[DFT-PBE] Mn-Fe-Co compound Mn2FeCo in P4mm: volume = 11 Å³/atom
[revPBE] Mn-Fe-Co-Al compound MnFeCoAl in F-43m: net magnetic moment = 0.8 μB/atom; vs experiment: saturation moment per atom 0.775 μB (5 K, SQUID magnetometry)